First-principles data

NbPt2 (Immm), (001) surface
functional: DFT (r2SCAN)
surface energy: 2.39 J/m²

BaCaTi2O6 (Amm2)
functional: DFT (r2SCAN)
ΔHf: -3.41 eV per atom

Ce₂InO₂(001) surface (I4/mmm)
functional: DFT (r2SCAN)
work function Φ: 3.69 eV

Ga3SiCN3 (Pm)
functional: hybrid DFT (HSE06)
computed Eg: 3.89 eV

ZrGe₂ (zirconium digermanide) (Cmcm)
functional: DFT (r2SCAN)
ρ_calc: 7.17 g/cm^3
E_compound − E_competing phases: -43 meV per atom
cohesive energy Ec: 5.11 eV per atom
Fermi-level density of states: 0.26 per eV per atom

Ba₅Zn₆ (Cmmm)
functional: r2SCAN+rVV10
ΔHf: -0.16 eV per atom

ErGa₂Pd(021) surface (Cmcm)
functional: DFT (r2SCAN)
surface energy: 1.47 J/m²

B₁₂C₂Mg (Pm)
functional: hybrid DFT (HSE06)
computed Eg: 2.12 eV

Sr₂MgWO₆ (strontium magnesium tungstate) (C2/m)
functional: hybrid DFT (HSE06)
computed direct gap Eg^dir: 4.47 eV
observed: Sr2MgWO6 (I4/m): band gap = 3.6 eV (powder, diffuse reflectance)

CN₃Ti₄ (R3̄m)
functional: DFT (PBEsol)
net spin moment: 0.00 μB per atom

CoSi₂Tb (Cmcm)
functional: DFT (r2SCAN)
remark: 4f moments left out
net spin moment: 0.00 μB per atom

Eu₃HgO(211) surface (Pm3̄m)
functional: r2SCAN+rVV10
work function Φ: 2.59 eV